According to r²SCAN, Pd$_{2}$Pt$_{3}$In$_{2}$ (space group C2/m) has a resistivity–mean free path product along the worst axis of 15.0 ×10⁻¹⁶ Ω m².

At the r²SCAN level, Sc2W4Zn3C3 (space group C2/c) shows a mean net atomic charge of Sc from Bader analysis of 1.60 e, a mean net atomic charge of W from Bader analysis of 0.82 e, a mean net atomic charge of Zn from Bader analysis of -0.43 e and a mean net atomic charge of C from Bader analysis of -1.72 e.

At the r²SCAN level, Sr$_{2}$PdPtZn (space group Imm2) shows a CIELAB lightness of 73, an a* of -3, a CIELAB b* (+ yellow, − blue) of 3 and a chroma (C*$_{ab}$) of 4.

According to r²SCAN, Sc$_{5}$Co$_{2}$Ni (space group I4/mcm) has a plasma frequency of 2.03 eV, a Fermi-surface rms average of v$_{F}$ of 2.12 ×10⁵ m/s, an interconnect figure of merit ρλ of 27.3 ×10⁻¹⁶ Ω m², a smallest principal plasma frequency of 1.86 eV, an ω$_{p}$,max of 2.11 eV and a ρλ product along the best axis of 25.6 ×10⁻¹⁶ Ω m².

Experimentally, FeIn2S4 (alloy, Fd-3m) has a band gap of 1.45 eV (80 K, optical transmission). According to HSE, iron thioindate (FeIn$_{2}$S$_{4}$) (space group I$\bar{4}$2m) has a calculated band-gap energy of 2.06 eV.

At the r²SCAN level, HfCu2Zn3 (space group P6/mmm) shows a formation enthalpy of -0.18 eV per atom.

At the r²SCAN level, La3RhGa3Ge2 (space group P-62m) shows an ε$_{2}$^inter(0.5 eV) of 13, an ε$_{2}$^inter(0.75 eV) of 19, an ε$_{2}$^inter(1 eV) of 20, an ε$_{2}$^inter(1.25 eV) of 25, an ε$_{2}$^inter(1.5 eV) of 28 and an ε$_{2}$^inter(2 eV) of 30.

At the r²SCAN level, Bi$_{3}$ScO$_{6}$ (space group P2$_{1}$/c) shows a Pugh's ratio B/G of 2.31, a longitudinal sound velocity of 4.80 km s⁻¹, a transverse sound velocity of 2.52 km s⁻¹, a Debye velocity of 2.81 km s⁻¹, a Debye temperature T$_{D}$ of 343 K and an amorphous limit of the lattice thermal conductivity of 0.91 W/(m K).

According to HSE, C$_{20}$H$_{30}$N$_{2}$O$_{6}$P$_{2}$ (space group P$\bar{1}$) has a calculated band-gap energy of 4.41 eV.

According to r²SCAN, CaLa2ThN4 (space group I4/mmm) has an E(VB) − E(VB−1) of 0.00 eV.

At the r2SCAN+U level, Mn3Cr(PO4)6 (space group R3) shows an onset of opposite-spin states below the top of the valence band of 0.04 eV and a spin splitting between the conduction band edges of 1.10 eV.

At the r²SCAN level, Ti$_{4}$CrRu$_{3}$ (space group P4/mmm) shows a shear modulus μ of 105 GPa, a Young's modulus E of 267 GPa, a Poisson ratio of 0.27, a mass per unit volume of 7.87 g/cm^3, a bulk modulus of elasticity of 196 GPa and a universal anisotropy of 0.24.

According to r²SCAN, CaLaPdGa (space group F$\bar{4}$3m) has an ε$_{2}$^inter(3 eV) of 7.1 and an ε$_{2}$^inter(5 eV) of 8.7.

At the r²SCAN level, ZnGa$_{4}$Sn (space group P6/mmm) shows a Zn 3d projected DOS at the Fermi level (states/eV per Zn atom) of 0.011, a Ga 4s projected DOS at the Fermi level (states/eV per Ga atom) of 0.11, a Ga 4p projected DOS at the Fermi level (states/eV per Ga atom) of 0.32, a Sn 5s projected DOS at the Fermi level (states/eV per Sn atom) of 0.077 and a Sn 5p projected DOS at the Fermi level (states/eV per Sn atom) of 0.52.

At the r²SCAN level, Y$_{2}$PdSe (space group Cmcm) shows a 4d orbital population per Y atom (occupied states) of 2.0, a centre of gravity of the occupied Y 4d states with respect to the Fermi energy of -2.76 eV, a 4d orbital population per Pd atom (occupied states) of 9.3, a centre of gravity of the occupied Pd 4d states with respect to the Fermi energy of -3.39 eV, a 4p orbital population per Se atom (occupied states) of 4.6 and a centre of gravity of the occupied Se 4p states with respect to the Fermi energy of -4.87 eV.

According to r²SCAN, Y3Pt7Au2 (space group R-3m) has a DOS at E$_{F}$ of 0.54 per eV per atom.

According to r2SCAN+rVV10 shifted to the HSE06 gap, C$_{18}$H$_{12}$CoN$_{2}$S$_{2}$ (space group P2$_{1}$/c) has a zero-frequency electronic refractive index of 2.13, an electronic contribution to the dielectric constant of 4.55, a refractive index n (λ = 589 nm) of 2.42, a double refraction at long wavelengths of 0.376, an optical birefringence at 589 nm of 0.433 and a direct absorption edge (α = 1 μm⁻¹) of 2.20 eV.

At the r²SCAN level, Sn-119 Mossbauer data on Nb$_{4}$Sn$_{2}$CN (space group P$\bar{3}$m1) shows a chemical isomer shift of tin relative to SnO$_{2}$ or CaSnO$_{3}$ of 1.95 mm/s, a ΔE$_{Q}$(Sn) of 2.10 mm/s, an electric field gradient V$_{zz}$ at Sn of -25.3 ×10²¹ V/m² and an asymmetry parameter η of the Sn EFG tensor of 0.00.

At the r²SCAN level, Pd2Cu2Zn7 (space group Imm2) shows a mean net atomic charge of Pd from Bader analysis of -0.70 e, a mean net atomic charge of Cu from Bader analysis of -0.17 e and a mean net atomic charge of Zn from Bader analysis of 0.25 e.

According to r2SCAN+rVV10, FrNbSe$_{3}$ (space group P6$_{3}$mc) has an average volume per atom of 31.2 A^3/atom.

At the r²SCAN level, LaYPdAg (space group F$\bar{4}$3m) shows a Re ε$_{r}$ at 633 nm wavelength of 1.4 and an ε″(633 nm) of 11.

According to r²SCAN, Ir$_{2}$AgZn$_{3}$ (space group Cmmm) has a DOS at E$_{F}$ of 0.18 per eV per atom.

At the r²SCAN level, Ag2GeF7 (space group C2/c) shows a m$_{h}$* at 6° from [10$\bar{1}$] of 26 mₑ and a b-axis hole effective mass of 43 mₑ.

According to r2SCAN+rVV10, C$_{10}$H$_{13}$CuN$_{3}$O$_{6}$ (space group P$\bar{1}$) has a N–Cu nearest-neighbor distance of 1.95 Å.